Na2S [#225] was studied in PBEsol+D3(BJ), where its calculated band gap E_g equals 2.66 eV. La2Ni2Ga3Al [#38] (+1.5% biaxial strain in the (010) plane) was studied in DFT-PBEsol, where its longest center-to-vertex distance in the La coordination polyhedron equals 3.466 Å and its perpendicular strain ε_⊥ along the (010) normal equals -0.863 %. CsCu2Cl3 [#63] was studied in WC (remark: doubtful: it relaxed to a cell whose proportions differ from the given one's by over 8%), where its hole conductivity effective mass (directional harmonic mean) equals 2.858 m_e. An atomically thin sheet of BN (+3% biaxial strain in its plane) was studied in DFT (LDA), where its strain energy per atom equals 51.04 meV atom⁻¹ and its avg. in-plane σ_2D (tension > 0) equals 9.494 N/m. Within PET-OMat-S (machine-learned potential), Li2TaSbO6 [#146] is found to have a Hill shear modulus of 106.8 GPa, an E_Hill of 255.8 GPa, a C11 of 258.4 GPa, a C12 of 45.80 GPa, a C13 of 96.58 GPa and a C33 of 285.8 GPa. Mn2SeSO8 [#38] (+1% biaxial strain in the (001) plane) was studied in DFT-PBE, where its magnetic moment per atom equals 0.83 μB/atom. Within MACE-MPA-0 (machine-learned potential), defect chalcopyrite ZnIn2Se4 is found to have a ΔE (vs. Aem2 phase) of -9.120 meV atom⁻¹. Within PET-OMat-S (machine-learned potential), V8N5 [Cmmm] is found to have a bulk elastic modulus of 258 GPa. Within rev-vdW-DF2, TiMo2ReTe8 [P-6m2] is found to have an a-axis lattice constant of 3.606 Å, a c lattice constant of 27.57 Å, a calculated density of 7.740 g/cc and a mean nearest-neighbor separation of 2.736 Å. Within LAK, In3Ga2N4As [Imm2] is found to have a density of states within about 0.2 eV of the Fermi energy of 0.080 states/eV per atom. Within DFT-r2SCAN, Pb3Ti2SnO9 [Pm] (remark: doubtful) is found to have a hole conductivity effective mass (directional harmonic mean) of 0.619 m_e. InAl2As3 [Imm2] (on the lattice of InAl2P3) was studied in DFT-PBE, where its calculated band gap E_g equals 1.31 eV. GaAl3As4 [#38] (+3% uniaxial strain along [100]) was studied in CHGNet 0.3.0 (machine-learned potential), where its cell volume per atom equals 23.7 Å^3/atom. VPdGe [#129] was studied in DFT (LDA) (remark: doubtful: it includes the strain energy of another functional's geometry), where its formation energy from the elements equals -0.29 eV atom⁻¹. Within B3LYP, GaBNP [#187] (on the lattice of AlBNP) is found to have a calculated direct gap E_g,dir of 1.198 eV. Within PBE+U, K3NaMnO4 [#15] is found to have a magnetic moment per atom of 0.00 μB/atom. Within DFT (LDA), NbN [#186] (remark: doubtful: it includes the strain energy of another functional's geometry) is found to have a ΔE (vs. P63/mmc phase) of 448.0 meV atom⁻¹. Within DFT-PBEsol, Ba2MnFeO6 [#123] (+2% biaxial strain in the (001) plane) is found to have a perpendicular strain ε_⊥ along the (001) normal of -1.478 %. Within B3LYP, Hf3ZrO8 [#111] is found to have a calculated band gap E_g of 6.40 eV. Within DFT-PBEsol, GaAlAsSb [#160] is found to have an a-axis lattice constant of 4.172 Å, a c lattice constant of 20.50 Å, a calculated density of 4.732 g/cc and a mean nearest-neighbor separation of 2.508 Å. Within DFT-PBE, Cd2SeS [#31] (+1.5% biaxial strain in the (001) plane) (remark: doubtful) is found to have a mean electronic dielectric constant ε_∞ of 7.548 and a polarization-averaged long-wavelength refractive index of 2.747. In the lab, Cd2SeS (alloy, P63mc) shows a refractive index of 2.35 (film, transmission). Within RPBE, Ta3C2 [#194] (remark: doubtful: the k-mesh, or the interpolation on it, may be too coarse) is found to have a density of states within about 0.2 eV of the Fermi energy of 0.573 states/eV per atom. Sm2Fe15Co2 [#8] was studied in DFT-PBE, where its a-axis lattice constant equals 9.672 Å, its lattice constant b equals 8.515 Å, its c lattice constant equals 6.411 Å and its lattice parameter β (conventional cell) equals 100.3 deg. Within DFT-PBE, β-NiAl (+2% uniaxial strain along [110]) is found to have a density of states within about 0.2 eV of the Fermi energy of 0.431 states/eV per atom, a mean Fermi velocity ⟨v_F⟩ of 6.843 10⁵ m/s, a strain energy per atom of 3.386 meV atom⁻¹ and a uniaxial stress σ (positive in tension) of 4.458 GPa.